First-principles data

crystal & symmetry & case & method & remark & result & experiment \\
\hline
triclinic As$_2$Co$_2$CuO$_8$ & #2 & germanium substitutional on arsenic, 1 out of 8 & r2SCAN+rVV10 & doubtful: it includes the strain energy of another functional's geometry & substitution energy -0.46 eV & - \\
trigonal Co$_2$Fe$_2$NiPt(10$\bar{1}$0) surface & #164 & 3.5 Å thick film & DFT (r2SCAN) & - & density of states within about 0.2 eV of the Fermi level 0.613 states/eV per atom; spin polarisation near the Fermi level -39.43 %; largest spin moment on one atom 3.204 μB & - \\
monoclinic S$_2$Sr & #15 & neutral strontium vacancy defect, 24-site supercell & DFT (PBEsol) & doubtful & net spin moment of the cell 0.455 μB; largest spin moment on one atom 0.032 μB & - \\
Cs2HgF5 & P4/mmm & neutral F vacancy (6-fold site), 32-atom cell & DFT (r2SCAN) & - & mean outward shift of the defect site's first shell of neighbours -0.070 Å; largest shift of a host atom 0.189 Å & - \\
Cd5SSeTe3 & Cm & (010) surface, 6.7 Å film & r2SCAN+SOC & doubtful: it includes the strain energy of another functional's geometry & surface energy 0.32 J/m² & - \\
monoclinic C$_3$Ga$_2$Hf$_5$ & #12 & silicon substitutional on carbon (site 2 of 2), 1 out of 9 & DFT (r2SCAN) & - & lattice constant a 5.774 Å; lattice constant b 3.333 Å; lattice constant c 16.70 Å; mean distance from the doped site to its 6 nearest neighbours 2.485 Å; change in volume per atom 3.022 % & - \\
triclinic Ag$_3$CuS$_4$Se$_2$Sn$_2$ & #1 & - & DFT (PBEsol) & - & volume 23.5 Å³ per atom & - \\
tetragonal MoRhTi$_3$W & #139 & - & PET-OMat-S (machine-learned potential) & - & formation energy -0.30 eV per atom & - \\
4H-Br$_2$Cd & - & sheet, 2-layer & PET-MAD-S 1.6+D3(BJ) (machine-learned potential) & - & cleavage energy 0.24 J/m² & - \\
monoclinic K$_2$Na$_2$O$_4$Th & #12 & calcium substitutional on potassium, 1 out of 6 & r2SCAN+D4 & - & net spin moment of the cell 0.997 μB; largest spin moment on one atom 0.023 μB & - \\
YSc2InN & P2/m & W substituting for Sc, 1 in 12 & r2SCAN+SOC & doubtful: it includes the strain energy of another functional's geometry & substitution energy 3.03 eV & - \\
monoclinic EuI$_2$(001) surface & - & 7.7 Å thick film & DFT (PBEsol) & - & mean distance to the nearest neighbour 3.075 Å; distance between the film's outermost nuclei 7.219 Å; shortest distance between two atoms 3.007 Å & - \\
monoclinic Ag$_2$Pt$_2$Ta & #8 & - & hybrid DFT (HSE06) & - & formation energy -0.30 eV per atom & - \\
trigonal Co$_2$Mo$_2$Ru$_3$ & #156 & - & BLYP & doubtful & density of states within about 0.4 eV of the Fermi level 1.075 states/eV per atom; spin polarisation near the Fermi level -3.34 %; largest spin moment on one atom 1.454 μB & - \\
cubic BaK$_4$O$_{12}$U$_3$ & #229 & vanadium substitutional on uranium, 1 out of 6 & TASK & - & net spin moment of the cell 1 μB; largest spin moment on one atom 0.178 μB & - \\
In3GaTeSe3 & Pmn21 & neutral Ga-on-Se antisite (site 3 of 3), 32-atom cell & rVV10 & doubtful: the moment doesn't fit the electron count, so bands are partly filled on this k-mesh & net spin moment of the cell 0.556 μB; largest spin moment on one atom 0.102 μB & - \\
orthorhombic AuIn$_2$Pd$_8$(001) surface & #71 & 12.0 Å thick film & DFT (r2SCAN) & - & work function 4.75 eV & - \\
rhombohedral Ir$_3$Sn$_4$(10$\bar{1}$1) surface & #166 & 7.1 Å thick film & DFT (PBEsol) & - & theoretical band gap 0.00 eV & - \\
monoclinic As$_2$BiSb & #6 & silicon substitutional on arsenic (next to 2 Bi and 4 Sb), 1 out of 16 & DFT (r2SCAN) & - & substitution energy 0.82 eV & - \\
monoclinic Cd$_2$PbSSe$_3$Zn & #6 & - & DFT (r2SCAN) & - & formation energy -0.67 eV per atom & - \\
cation-ordered rock-salt Li$_3$NbO$_4$ & - & nitrogen substitutional on oxygen (next to 3 Li and 3 Nb), 1 out of 16 & hybrid DFT (HSE06) & - & theoretical widest gap near the Fermi level 2.517 eV; theoretical gap between filled and empty levels 2.179 eV; net spin moment of the cell 1 μB; largest spin moment on one atom 0.526 μB & - \\
y-O$_7$Si$_2$Y$_2$ & - & tin substitutional on yttrium, 1 out of 8 & DSH & - & theoretical gap between filled and empty levels 2.871 eV; net spin moment of the cell 1 μB; largest spin moment on one atom 0.229 μB & - \\
hexagonal CrRu$_3$(0001) surface & #194 & 8.4 Å thick film & DFT-LDA & doubtful: it includes the strain energy of another functional's geometry & surface energy 2.94 J/m² & - \\
VPt3 & Pmmn & - & DFT (PBEsol) & - & volume 14.4 Å³ per atom & VPt3 (Pm-3m): volume 14.59 Å³/atom (diffraction) \\